monoclinic Ag16Zn8Sn7VTe8S24 [#8]; r2SCAN+rVV10; formation energy per atom: -0.41 eV atom⁻¹
tetragonal ZnIn2SiAs4 [#121]; r2SCAN+rVV10; mass per unit volume: 5.27 g/cm3; decomposition energy (negative if stable): 27 meV per atom; cohesive energy per atom: 3.29 eV atom⁻¹
monoclinic GeAs [C2/m], scheme: MBD-FI, parts: layers; HSE06+MBD-FI (on r2SCAN+D4's structures); HSE06+MBD-FI exfoliation energy: 17.6 meV Å⁻²
RbHoCdSe3 [Cmcm]; r2SCAN+rVV10; mass per unit volume: 5.70 g/cm3; decomposition energy (negative if stable): 23 meV per atom
monoclinic ScTaO4 [#12]; r2SCAN meta-GGA; depth of the hole polaron level: 2.25 eV; EST (hole): 0.868 eV
tetragonal PrNi2Ge2(105) surface [#139], without spin polarization; r2SCAN meta-GGA; surface energy: 1.28 J m-2
rhombohedral Ni(ClO4)2 [#148]; rev-vdW-DF2 (remark: the magnetic order is undecided); net magnetization: 0.18 μB per atom
hcp La [P63/mmc], (0001) surface; r2SCAN meta-GGA; WF: 3.24 eV [measured: La (α, hexagonal, P63/mmc): work function 3.5 eV]
CeRu4Sb12 [Im-3], (110) surface; r2SCAN meta-GGA; surface energy: 1.05 J m-2
orthorhombic Zr2BN [#63], palladium interstitial (Pd_i); r2SCAN meta-GGA; difference in total cell magnetic moment (with minus without one interstitial Pd atom): 0.00 μ_B
orthorhombic SrMgSn [#62]; r2SCAN meta-GGA; mean formation energy of a set of vacancies: 1.62 eV
orthorhombic Ba2Lu2O5 [#46]; r2SCAN meta-GGA; mass per unit volume: 7.31 g/cm3; decomposition energy (negative if stable): 36 meV per atom; cohesive energy per atom: 6.36 eV atom⁻¹
tetragonal Zr5TcZn4(001) surface [#123]; RPBE (remark: on the Zr side of (001), with the saddle 2.26 eV below the gas); Ea(CO2(g) dissociative adsorption, RPBE): 0.00 eV
tetragonal TlGaTe2 [#140]; r2SCAN+rVV10; atomic volume: 30.8 A^3/atom [measured: volume 30.48 Å³/atom (diffraction)]
Ag4NiIr3(SO4)8 [P-1]; r2SCANh (remark: the magnetic order is undecided); largest local moment: 1.74 μ_B; volume magnetization μ0M: 0.02 T
orthorhombic HfNiAu [#62]; r2SCAN meta-GGA; atomic volume: 16.2 A^3/atom
orthorhombic Ta4SiC2 [#63], dilute limit of Mn doping; r2SCAN meta-GGA; dissolution energy of manganese: -0.06 eV; E_sol(Mn) at the solubility limit: 0.53 eV; volume change per Mn solute atom: -3.4 Å³
triclinic FeSi4P4 [#1]; r2SCAN meta-GGA; formation energy per atom: -0.27 eV atom⁻¹
K2ZnSiTe4 [I-42m]; the study of doping limits (r2SCAN+rVV10, against HSE06's band edges); EF − EV at the p-type doping limit: 0.13 eV; n-type dopability limit below the conduction-band minimum (CBM): 0.31 eV; doping limit (lesser of n-type and p-type): 0.13 eV
LaScCu4 [P6/mmm]; r2SCAN meta-GGA; formation energy per atom: -0.21 eV atom⁻¹
monoclinic Li3BaGe2(100) surface [#12]; r2SCAN meta-GGA; surface energy: 0.38 J m-2
orthorhombic ScZrPt [#62]; r2SCAN meta-GGA; formation energy per atom: -0.94 eV atom⁻¹
Ba2Sr2Au3 [I213]; r2SCAN+rVV10; formation energy per atom: -0.66 eV atom⁻¹
hexagonal YPt2In [#194]; r2SCAN meta-GGA; mass per unit volume: 12.22 g/cm3; decomposition energy (negative if stable): -26 meV per atom; cohesive energy per atom: 5.54 eV atom⁻¹; DOS at EF: 0.56 per eV per atom